First-principles data

| Compound | Symmetry | System | Theory | Mean atomic volume [A^3/atom] | experiment |
|---|---|---|---|---|---|
| AuPSSe | R3m | under 3 GPa | SevenNet-l3i5 (machine-learned potential) | 21.7 | - |
| Al<sub>2</sub>AsP | P3m1 | - | PBE+D3 | 21.9 | - |
| LiH | Fm-3m | +1.5% uniaxial strain along [110] | DFT-PBE | 8.1 | unstrained LiH (Fm-3m): volume = 8.45 Å³/atom (diffraction) |
| Sn<sub>3</sub>P<sub>4</sub> | P6<sub>3</sub>/m | - | PET-OMat-S (machine-learned potential) | 30.0 | - |
| VTiO<sub>4</sub> | P-42<sub>1</sub>m | biaxially strained by +1.5% in the (001) plane | DFT-PBE | 10.5 | - |
| Ni<sub>2</sub>WTiSi<sub>4</sub> | P2/m | - | DFT-PBE | 13.4 | - |
| NiPdPtCo | Cmmm | - | DFT-PBE | 13.4 | - |
| Zn<sub>3</sub>Cd<sub>2</sub>Mg<sub>2</sub>O<sub>7</sub> | R3m | biaxially strained by +2.4% in the (0001) plane | BLYP+D3 | 14.2 | - |
| PtCu3Al8 | C222 | +0.75% biaxial strain in the (001) plane | DFT-PBEsol | 15.0 | - |
| SbGa2P3 | Imm2 | - | DFT-PBEsol | 21.3 | - |
| TlAuBi2 | P4/mmm | - | PET-OMAD-S (machine-learned potential) | 26.0 | - |
| Bi<sub>2</sub>Na | Fd-3m | - | DFT-PBEsol | 33.5 | - |